Simulation summary

crystal  space group  expt.  functional  remark  computed band gap [eV]
Tm15H4O15F11  P3m1  -  HSE  4f levels left out  4.3
TaReO6  P1  -  HSE  -  3.3
Bi2Ti2O7  P4_1  Bi2Ti2O7 (Fd-3m): band gap = 3.0 eV  r²SCANh  -  3.8
HgGaAlGeAs4  I-4  -  HSE  -  0.9
TlLaO3  P6_3cm  -  HSE  -  2.4
MgBe3GeN4  P3m1  -  r²SCAN  -  1.8
Ba2Re2O9  Pnma  -  HSE  -  3.7
Al2Ge3O9  Cm  -  HSE  -  4.3
PtSbAs  P2_13  -  HSE  -  0.4
AgPa3N4SeS  R3m  -  HSE  -  2.2
Fe7Ga  Im-3m  -  r²SCAN  -  0.0
SrCa(O2)2  C2/m  -  HSE  -  4.2
Cs2Sn2O3  I213  -  HSE  -  2.1
MgTiF6  R-3  -  r²SCAN  -  5.3
kesterite-type Cu2ZnGeSe4  -  band gap = 1.38 eV (powder, diffuse reflectance)  HSE  -  1.1
Cd2ZnS3  Imm2  -  HSE  -  2.4
Zn2Ru5Te12  Pmn21  -  HSE  -  0.9
Na2ZnPbSn4  P1  -  r²SCAN  -  0.0
Li4CoH5  I4/m  -  r²SCAN  -  1.1
SnPTe3  R-3  -  HSE06+D3  -  0.8
AgInAlOF5  Imma  -  HSE  -  3.1
TaNb3N4  P-6m2  -  HSE  -  0.0
Cu3Mg2TaO6  C2/m  -  r²SCAN+U  -  2.3
ZnSc8Ti9N18  C2/m  -  r²SCAN  -  0.0
thoreaulite (SnTa2O6)  -  -  HSE  -  3.0
Li2CuTaSe4  P-42m  -  HSE  -  2.8
AgMgBe2AlTe5  C2  -  DD-RSH-CAM with spin-orbit coupling  -  2.7
Sc4O5F2  I4cm  -  r²SCAN  -  4.8
DyGaI3Br  P2_1/c  -  HSE  4f levels left out  3.1
BiMgSe2  R-3m  -  r²SCAN+rVV10  -  0.0
ScGaO3  P6_3cm  -  HSE  -  5.0
LiBO2  Pna2_1  LiBO2 (P21/c): optical gap = 7.56 eV (vacuum-UV transmission cutoff)  an optimally tuned hybrid  -  12.0